{"formula": "NbTcO4", "sg": "Pbcn, #60", "xc": "r²SCAN", "energy above competing phases [meV/atom]": 41, "states at Fermi level [per eV per atom]": 0.06}
{"formula": "Ba2Zn(BO3)2", "sg": "C2/m, #12", "xc": "r²SCAN", "bulk modulus [GPa]": 68}
{"formula": "Al4GeSb2Te(211) surface", "sg": "I-42m, #121", "xc": "r²SCAN+rVV10", "surface energy [J/m²]": 0.9}
{"formula": "Rb3GdSc2O6", "sg": "P6322, #182", "xc": "PBEsol ΔSCF, scaled to measurement", "estimated energy of Ce³⁺'s lowest 4f-5d absorption [eV]": 2.09}
{"formula": "NiPd2Te4(001) surface", "sg": "C2/m, #12", "case": "slab: large", "xc": "RPBE", "adsorption energy of H by RPBE [eV]": 0.47, "adsorption energy of CO by RPBE [eV]": -0.06, "adsorption energy of H less that of CO by RPBE [eV]": 0.54}
{"formula": "LiBa3LaSi2N6", "sg": "Cc, #9", "xc": "r²SCAN", "density [g/cm³]": 5.07, "cohesive energy [eV/atom]": 4.99}
{"formula": "NiPt6Al", "sg": "Fm-3m", "xc": "r²SCAN", "volume [Å³ per atom]": 15}
{"formula": "Zr3Pd3Sb4", "sg": "I-43d", "case": "(110) surface", "xc": "r²SCAN", "adsorption energy of whole CH4 in r2SCAN [eV]": -0.23}
{"formula": "Ta2ReGe", "sg": "P4/nmm", "case": "(001) surface", "xc": "r²SCAN", "surface energy [J/m²]": 0.9}
{"formula": "CsC6", "sg": "P63/mmc, #194", "xc": "r²SCAN", "density [g/cm³]": 3.58, "energy above competing phases [meV/atom]": 5, "cohesive energy [eV/atom]": 6.70, "states at Fermi level [per eV per atom]": 0.22}
{"formula": "ordered Cs0.5K0.5Ge", "sg": "P23, #195", "xc": "r²SCAN", "energy of formation [eV per atom]": -0.3}
{"formula": "Ca9In2O12", "sg": "P-1, #2", "xc": "r²SCAN", "volume [Å³ per atom]": 14}